Computed values

r2SCANh predicts that EuGeK2Se5 (P21/c, #14) has a theoretical minimum direct band gap of 1.20 eV. Experiment gives it a band gap of 1.84 eV (monoclinic).
r2SCAN0 gives BaO8SeV2 (Pnma, #62) (at the r²SCAN equilibrium geometry) a theoretical minimum direct band gap of 4.27 eV. As measured, BaO8SeV2 (Pnma) has a band gap of 2.13 eV (powder, UV-vis diffuse reflectance).